When trigonal LaInS3 (No. 156) is calculated with PET-OMat-S (machine-learned potential) (remark: without LO-TO splitting), the highest phonon wavenumber at q = 0 (without LO–TO splitting) is 266 cm-1.

When Mg2YPO6 (Cc) is calculated with MACE-MPA-0 (machine-learned potential) (remark: without LO-TO splitting), the highest phonon wavenumber at q = 0 (without LO–TO splitting) is 859 cm-1.

When rhombohedral Mg2AsBr (No. 160) (at 6 GPa) is calculated with vdW-DF-cx (remark: without LO-TO splitting), the highest phonon wavenumber at q = 0 (without LO–TO splitting) is 365 cm-1.

When rhombohedral AgCoO2 (No. 166) (+1.5% uniaxial strain along [0001]) is calculated with CHGNet 0.3.0+D3(BJ) (machine-learned potential) (remark: without LO-TO splitting), the highest phonon wavenumber at q = 0 (without LO–TO splitting) is 480 cm-1.

When tetragonal SnCu (No. 129) is calculated with PET-OMat-S (machine-learned potential) (remark: without LO-TO splitting), the highest phonon wavenumber at q = 0 (without LO–TO splitting) is 168 cm-1.

When rhombohedral CrFeCu4Ge2 (No. 166) is calculated with PET-OMat-S (machine-learned potential) (remark: without LO-TO splitting), the highest phonon wavenumber at q = 0 (without LO–TO splitting) is 220 cm-1.

We ran r²SCAN on monoclinic ordered Ge0.125Si0.875 (No. 6) (+2.4% uniaxial strain along [001]) (remark: without LO-TO splitting) and found that its highest phonon wavenumber at q = 0 (without LO–TO splitting) is 502 cm-1.

When CoPtNi2 (P2/m) is calculated with SevenNet-0 (machine-learned potential) (remark: without LO-TO splitting), the highest phonon wavenumber at q = 0 (without LO–TO splitting) is 262 cm-1.

We ran MACE-MPA-0 (machine-learned potential) on trigonal Pb2SnSe3 (No. 164) (at 4 GPa) (remark: without LO-TO splitting) and found that its highest phonon wavenumber at q = 0 (without LO–TO splitting) is 170 cm-1.

We ran r²SCAN on Ga2BSbAs2 (P3m1) (remark: without LO-TO splitting) and found that its highest phonon wavenumber at q = 0 (without LO–TO splitting) is 605 cm-1.

We ran PBE on AgAl (P-6m2) (remark: without LO-TO splitting) and found that its highest phonon wavenumber at q = 0 (without LO–TO splitting) is 249 cm-1.

We ran PBE on tetragonal PrNi2Si2 (No. 139) (remark: without LO-TO splitting) and found that its highest phonon wavenumber at q = 0 (without LO–TO splitting) is 359 cm-1.

We ran PBEsol on cubic TlI (No. 221) (remark: without LO-TO splitting) and found that its highest phonon wavenumber at q = 0 (without LO–TO splitting) is 35 cm-1. Measurements on it find a zone-centre TO phonon of 52 cm⁻¹ (CsCl type).

When tetragonal WSe3 (No. 113) is calculated with PBE (remark: without LO-TO splitting), the highest phonon wavenumber at q = 0 (without LO–TO splitting) is 345 cm-1.

We ran PET-OMat-S (machine-learned potential) on hexagonal MnSe (No. 194) (+1% uniaxial strain along [0001], other dimensions held) (remark: without LO-TO splitting) and found that its highest phonon wavenumber at q = 0 (without LO–TO splitting) is 186 cm-1.

When monoclinic ordered Hf0.25Ti0.75S2 (No. 8) is calculated with GFN1-xTB (tight binding) (remark: doubtful: it relaxed to a cell whose proportions differ from the given one's by over 8%; without LO-TO splitting), the highest phonon wavenumber at q = 0 (without LO–TO splitting) is 438 cm-1.

When monoclinic ordered GaTe0.5Se0.25S0.25 (No. 6) is calculated with PBE+D3(BJ) (remark: without LO-TO splitting), the highest phonon wavenumber at q = 0 (without LO–TO splitting) is 307 cm-1.

We ran MACE-MPA-0 (machine-learned potential) on tetragonal Mg2ZnSSe2 (No. 119) (remark: without LO-TO splitting) and found that its highest phonon wavenumber at q = 0 (without LO–TO splitting) is 316 cm-1.

When TiMoN2 (P-6m2) is calculated with PET-OMat-S (machine-learned potential) (remark: without LO-TO splitting), the highest phonon wavenumber at q = 0 (without LO–TO splitting) is 623 cm-1.

We ran PBEsol on GeSi3O8 (Pmmm) (+2.25% shear strain between [001] and [100]) (remark: without LO-TO splitting) and found that its highest phonon wavenumber at q = 0 (without LO–TO splitting) is 913 cm-1.

When Mg3ZnO4 (Cmmm) (+2.4% biaxial strain in the (001) plane, other dimensions held) is calculated with PBE (remark: without LO-TO splitting), the highest phonon wavenumber at q = 0 (without LO–TO splitting) is 510 cm-1.

We ran PBE on LaAlO3 (I4/mcm) (remark: without LO-TO splitting) and found that its highest phonon wavenumber at q = 0 (without LO–TO splitting) is 730 cm-1.

When tetragonal Na4MnN2S (No. 123) is calculated with MACE-MPA-0 (machine-learned potential) (remark: without LO-TO splitting), the highest phonon wavenumber at q = 0 (without LO–TO splitting) is 509 cm-1.

When Co2VSi (Fm-3m) is calculated with RPBE (remark: without LO-TO splitting), the highest phonon wavenumber at q = 0 (without LO–TO splitting) is 300 cm-1.

We ran SevenNet-0 (machine-learned potential) on orthorhombic Ru2SbS (No. 25) (remark: doubtful: it relaxed to a cell whose proportions differ from the given one's by over 8%; without LO-TO splitting) and found that its highest phonon wavenumber at q = 0 (without LO–TO splitting) is 307 cm-1.

We ran MACE-MPA-0 (machine-learned potential) on orthorhombic AuCuAl4 (No. 66) (remark: without LO-TO splitting) and found that its highest phonon wavenumber at q = 0 (without LO–TO splitting) is 294 cm-1.

When rhombohedral Al5N2PAs2 (No. 160) is calculated with PBE (remark: without LO-TO splitting), the highest phonon wavenumber at q = 0 (without LO–TO splitting) is 673 cm-1.

We ran PBEsol on Na2NiO2 (Immm) (+2% uniaxial strain along [100]) (remark: without LO-TO splitting) and found that its highest phonon wavenumber at q = 0 (without LO–TO splitting) is 590 cm-1.

When orthorhombic Li4SiO4 (No. 63) is calculated with MACE-MPA-0 (machine-learned potential) (remark: without LO-TO splitting), the highest phonon wavenumber at q = 0 (without LO–TO splitting) is 871 cm-1.

We ran PBEsol on Rb2PtC2 (P-3m1) (on the lattice of K2PtC2) (remark: without LO-TO splitting) and found that its highest phonon wavenumber at q = 0 (without LO–TO splitting) is 1823 cm-1. Experimentally, unstrained Rb2PtC2 (P-3m1) has a highest zone-centre phonon of 1833 cm⁻¹ (powder, Raman).

When rhombohedral ordered Sc0.5Al0.5N (No. 166) is calculated with PET-OMat-S (machine-learned potential) (remark: without LO-TO splitting), the highest phonon wavenumber at q = 0 (without LO–TO splitting) is 721 cm-1.

When trigonal In2GaAs3 (No. 156) (+3% biaxial strain in the (0001) plane) is calculated with PBEsol (remark: without LO-TO splitting), the highest phonon wavenumber at q = 0 (without LO–TO splitting) is 242 cm-1.